## monoclinic ordered Ba<sub>2</sub>AuAs<sub>0.5</sub>P<sub>0.5</sub> [P2/m]
PET-MAD-S 1.6 (machine-learned potential) results
remark: without LO-TO splitting
highest optical phonon frequency at Γ: 200 cm-1

## Sr2CrNbO6 [C2/m], at 6 GPa
hybrid DFT (HSE06) results
remark: not the ground state; without LO-TO splitting
highest optical phonon frequency at Γ: 890 cm-1

## rhombohedral CaYSeS [R3m], +1.2% shear strain between [0001] and [1-100]
DFT (r2SCAN) results
remark: without LO-TO splitting
highest optical phonon frequency at Γ: 280 cm-1

## Ba2GaSbO6 [Fm-3m]
hybrid DFT (HSE06) results
remark: without LO-TO splitting
highest optical phonon frequency at Γ: 743 cm-1

## hexagonal dichromium nitride
DFT (PBEsol) results
remark: without LO-TO splitting
highest optical phonon frequency at Γ: 690 cm-1

## tetragonal La<sub>2</sub>Rh<sub>4</sub>NiPdB<sub>2</sub> [I4/mmm], +1.5% uniaxial strain along [001]
MACE-MPA-0 (machine-learned potential) results
remark: without LO-TO splitting
highest optical phonon frequency at Γ: 513 cm-1

## tetragonal MgZrCd [P4/nmm]
PET-OMat-S (machine-learned potential) results
remark: without LO-TO splitting
highest optical phonon frequency at Γ: 227 cm-1

## Ag3In2GaTe6 [C2]
DFT (PBEsol) results
remark: without LO-TO splitting
highest optical phonon frequency at Γ: 200 cm-1

## dehydroxylated pyrophyllite (Al2Si4O11) [P-1], +2.25% biaxial strain in the (001) plane, other dimensions held
HSE06+D3(BJ) results
remark: without LO-TO splitting
highest optical phonon frequency at Γ: 1106 cm-1

## monoclinic Cs<sub>2</sub>KCo<sub>3</sub>Se<sub>6</sub> [C2/m], +1.2% biaxial strain in the (100) plane
hybrid DFT (HSE06) results
remark: without LO-TO splitting
highest optical phonon frequency at Γ: 287 cm-1

## tetragonal ordered In<sub>0.4</sub>Ga<sub>0.4</sub>Al<sub>0.2</sub>P [I-4m2]
PET-OMAD-S (machine-learned potential) results
remark: without LO-TO splitting
highest optical phonon frequency at Γ: 430 cm-1

## monoclinic ordered Mg<sub>0.25</sub>Zn<sub>0.75</sub>S<sub>0.5</sub>Te<sub>0.5</sub> [C2], +1.6% uniaxial strain along [100], other dimensions held
DFT (r2SCAN) results
remark: without LO-TO splitting
highest optical phonon frequency at Γ: 342 cm-1

## Ti2W5 [R-3m]
PET-MAD-S 1.6 (machine-learned potential) results
remark: without LO-TO splitting
highest optical phonon frequency at Γ: 274 cm-1

## tetragonal ordered Hf<sub>0.5</sub>Ti<sub>0.5</sub>O<sub>2</sub> [I4<sub>1</sub>md], +3.6% uniaxial strain along [001], other dimensions held
PET-OMat-S+D3(BJ) (machine-learned potential) results
remark: without LO-TO splitting
highest optical phonon frequency at Γ: 766 cm-1

## tetragonal SrTiSb [I4/mmm], +1% biaxial strain in the (110) plane, other dimensions held
DFT (r2SCAN) results
remark: without LO-TO splitting
highest optical phonon frequency at Γ: 216 cm-1

## rhombohedral Sr<sub>2</sub>ScNbO<sub>6</sub> [R-3], on the lattice of Sr2ScBiO6
DFT (PBEsol) results
remark: without LO-TO splitting
highest optical phonon frequency at Γ: 751 cm-1

## trigonal SrBiAsO<sub>6</sub> [P312], +1.2% biaxial strain in the (0001) plane
DFT (r2SCAN) results
remark: without LO-TO splitting
highest optical phonon frequency at Γ: 655 cm-1

## orthorhombic Sn<sub>2</sub>CN<sub>4</sub> [Aea2], -1.2% uniaxial strain along [001]
DFT (PBEsol) results
remark: without LO-TO splitting
highest optical phonon frequency at Γ: 2156 cm-1

## A15 vanadium-gallium, +5.4% shear strain between [110] and [001]
hybrid DFT (HSE06) results
remark: doubtful: the cells may differ in a second way, such as a distortion that only some of them made, so their differences needn't come from the stated change; without LO-TO splitting
highest optical phonon frequency at Γ: 273 cm-1

## rhombohedral ordered Hg<sub>0.25</sub>Zn<sub>0.75</sub>Te [R3m]
MACE-MPA-0+D3(BJ) (machine-learned potential) results
remark: without LO-TO splitting
highest optical phonon frequency at Γ: 187 cm-1

## monoclinic BeZnPbTe<sub>3</sub> [Cc], on the lattice of BeZnCdTe3
SevenNet-l3i5 (machine-learned potential) results
remark: without LO-TO splitting
highest optical phonon frequency at Γ: 374 cm-1

## trigonal GaPSiS [P3m1]
PBEsol+D3(BJ) results
remark: without LO-TO splitting
highest optical phonon frequency at Γ: 496 cm-1

## tetragonal Ti<sub>2</sub>RuZn [P4/mmm], -1% uniaxial strain along [001]
DFT (PBEsol) results
remark: without LO-TO splitting
highest optical phonon frequency at Γ: 311 cm-1

## tetragonal TaVIr<sub>6</sub>Al<sub>4</sub> [I4/mmm], +2.4% uniaxial strain along [001]
SevenNet-0 (machine-learned potential) results
remark: without LO-TO splitting
highest optical phonon frequency at Γ: 371 cm-1

## tetragonal Ca<sub>4</sub>PbTe<sub>5</sub> [I4/mmm], +3.6% shear strain between [100] and [001]
hybrid DFT (HSE06) results
remark: without LO-TO splitting
highest optical phonon frequency at Γ: 186 cm-1

## TiSi2-type RuAl<sub>2</sub>
DFT (r2SCAN) results
remark: without LO-TO splitting
highest optical phonon frequency at Γ: 476 cm-1

## 3R-MoS2 [R3m]
HSE06+D3 results
remark: without LO-TO splitting
highest optical phonon frequency at Γ: 495 cm-1
experiment: MoS2 (P63/mmc): highest zone-centre phonon = 470 cm⁻¹ (300 K, infrared reflectivity)

## orthorhombic TiSi<sub>3</sub>C<sub>4</sub> [Amm2], -2% biaxial strain in the (001) plane
DFT (r2SCAN) results
remark: without LO-TO splitting
highest optical phonon frequency at Γ: 852 cm-1

## rhombohedral BaSbO<sub>3</sub> [R-3], -2.25% biaxial strain in the (11-20) plane
DFT (PBEsol) results
remark: without LO-TO splitting
highest optical phonon frequency at Γ: 589 cm-1
experiment: unstrained BaSbO3 (breathing-distorted cubic perovskite, Fm-3m): highest zone-centre phonon = 672 cm⁻¹ (powder, Raman scattering)

## AuCd-type MoPt, -2.4% biaxial strain in the (010) plane, other dimensions held
SevenNet-l3i5 (machine-learned potential) results
remark: without LO-TO splitting
highest optical phonon frequency at Γ: 219 cm-1

## trigonal BaPtBiO<sub>6</sub> [P312]
DFT (r2SCAN) results
remark: without LO-TO splitting
highest optical phonon frequency at Γ: 637 cm-1

## Rb2SF4Br2 [I4/mmm]
SevenNet-l3i5 (machine-learned potential) results
remark: without LO-TO splitting
highest optical phonon frequency at Γ: 479 cm-1